Simulation summary

According to r²SCAN+rVV10, LiPtTe (lithium platinum telluride) [F-43m] has an atomic volume of 19.3 Å³/atom.

At the r2SCAN level, ordered Sn₁.₅Ge₀.₅O₃ [R3] shows an atomic volume of 16.6 Å³/atom.

At the vdW-DF3-opt2 level, KIn₂As₂ (potassium indium arsenide) [R-3m] shows an atomic volume of 30.0 Å³/atom.

According to r²SCAN+rVV10, DySBr [Pmmn] has an atomic volume of 28.9 Å³/atom.

According to r2SCAN, Dy2ZnTiO6 [Pm] has an atomic volume of 12.9 Å³/atom.

At the r2SCAN level, CdZnSiSe4 [I-4] shows an atomic volume of 24.9 Å³/atom.

According to r²SCAN+rVV10, Bi₆GeTe₉I₂ [P-3m1] has an atomic volume of 35.3 Å³/atom.

According to rev-vdW-DF2, N [P42/mnm] has an atomic volume of 21.9 Å³/atom.

According to r2SCAN, Al₂MgGeN₄ [Cmc2₁] has an atomic volume of 11.0 Å³/atom.

At the r2SCAN level, the Hf-Rh-Ir compound Hf₂RhIr [Cmcm] shows an atomic volume of 17.7 Å³/atom.

At the r²SCAN+rVV10 level, Sc₁₄LiNa₆As₇S₁₄ [R3] shows an atomic volume of 20.3 Å³/atom.

According to r2SCAN, MgPt₂O₄ (magnesium platinum oxide) [P4₂/mmc] has an atomic volume of 12.3 Å³/atom.

According to r²SCAN+rVV10, the Ba-Pr-Cu compound BaPr₃Cu₄ [P3m1] has an atomic volume of 27.4 Å³/atom.

Experiment gives ZnO (P63mc) a volume of 11.90 Å³/atom (298 K, diffraction). At the r2SCAN level, rocksalt zinc monoxide shows an atomic volume of 9.7 Å³/atom.

As measured, Ac2O3 (P-3m1) has a volume of 18.16 Å³/atom (diffraction). According to PBEsol, actinium sesquioxide (Ac₂O₃) [C2/m] has an atomic volume of 17.9 Å³/atom.

According to r2SCAN, K2ZrSi3O9·H2O [P212121] has an atomic volume of 13.7 Å³/atom.

When Sn2Ag3Ge3P6 (I-43m) is measured, the volume is 20.26 Å³/atom (diffraction). At the r²SCANh level, Sn₂Ag₃Ge₃P₆ [I-43m] shows an atomic volume of 20.9 Å³/atom.

According to r2SCAN, NaTlGa₂Te₄ (sodium thallium gallium telluride) [P4/mcc] has an atomic volume of 30.5 Å³/atom.

According to r²SCAN+rVV10, Ga₈Bi₃Sb₅ (gallium bismuth antimonide) [Pm] has an atomic volume of 29.5 Å³/atom.

According to r2SCAN, Pd5CuZn3 [P-31m] has an atomic volume of 13.9 Å³/atom.

At the r2SCAN level, ordered Ba₀.₇₅Sr₀.₂₅ZrO₃ [Cmcm] shows an atomic volume of 14.7 Å³/atom.

At the r²SCAN+rVV10 level, CdCuBS₃ [Cc] shows an atomic volume of 17.4 Å³/atom.

At the r2SCAN level, ScHS [P-6m2] shows an atomic volume of 12.5 Å³/atom.

According to r²SCAN+rVV10, Al₆Sb₄Te₃ [R3] has an atomic volume of 30.1 Å³/atom.

According to r²SCAN+U+rVV10, Cu₂HfO₃ (copper hafnium oxide) [Pmmn] has an atomic volume of 11.7 Å³/atom.

At the r²SCAN+rVV10 level, LiInP₂ (lithium indium phosphide) [P-42₁m] shows an atomic volume of 22.5 Å³/atom.

According to r²SCAN+rVV10, Pb₄MgSe₅ (lead magnesium selenide) [I4/m] has an atomic volume of 27.4 Å³/atom.

At the r2SCAN level, Na₂As (sodium arsenide) [I4/mcm] shows an atomic volume of 26.0 Å³/atom.

According to HSE06+D3, In₂Al₃BiSb₄ (indium aluminum bismuth antimonide) [R3m] has an atomic volume of 30.6 Å³/atom.

At the r2SCAN level, HfTaC₂ (hafnium tantalum carbide) [R-3m] shows an atomic volume of 11.7 Å³/atom.

At the r2SCAN level, the Zr-Zn compound Zr₅Zn₄ [I4/mmm] shows an atomic volume of 19.0 Å³/atom.

According to r²SCAN+rVV10, Ga₃OBr₅ [P-1] has an atomic volume of 28.8 Å³/atom.